Compound; Space group; Theory; Remark; Theoretical E_gap [eV]; experiment
Cr4PbS8; #216; DFT-HSE06; -; 0.00; -
CoFe4Ge; #123; DFT-r2SCAN; -; 0.00; -
Li3AuO3; P42/mnm; DD-RSH-CAM with spin-orbit coupling; -; 5.33; -
pyrochlore Ge2O7Tb2; -; DFT-r2SCAN; 4f levels left out; 3.97; -
F8Li2Zn3; #212; DFT-HSE06; -; 7.11; -
LaO6RhSb; #149; DFT-r2SCAN; -; 0.26; -
Cs2K; #139; r²SCAN+rVV10; -; 0.00; -
HfSi2O6; C2/c; DFT-HSE06; -; 6.37; -
Ge2N3Na; #36; DD-RSH-CAM with spin-orbit coupling; -; 4.76; -
GaMg2N4P; #7; DFT-r2SCAN; -; 3.99; -
NbO4Rh; #109; G0W0 with spin-orbit coupling; -; 1.94; -
C2Mn5; #15; DFT-r2SCAN; -; 0.00; -
Lu2S3; R-3c; PBE0; -; 4.22; band gap = 3.44 eV (295 K, optical absorption edge)
N4Sc3Ta; #221; DFT-r2SCAN; -; 0.00; -
Ga2GeO5; #2; r²SCAN+rVV10; -; 3.46; -
SrLaSn6; R-3m; DFT-r2SCAN; -; 0.00; -
PRuTa; #62; DFT-r2SCAN; -; 0.00; -
BiCuP2Te6; #148; r²SCAN+rVV10; -; 0.79; -
O6Pd3Sr; #65; DFT-HSE06; -; 1.06; -
RhSe4V2; #12; DFT-HSE06; -; 0.00; -
GaO6Sc3; #148; G0W0 with spin-orbit coupling; -; 7.11; -
Zn2AuAlS4; I-42m; DFT-HSE06; -; 2.49; -
Cl4MnSr; #13; r²SCAN+U+rVV10; -; 4.70; -
Cl6Cs4Mg; #167; DFT-HSE06; -; 6.06; -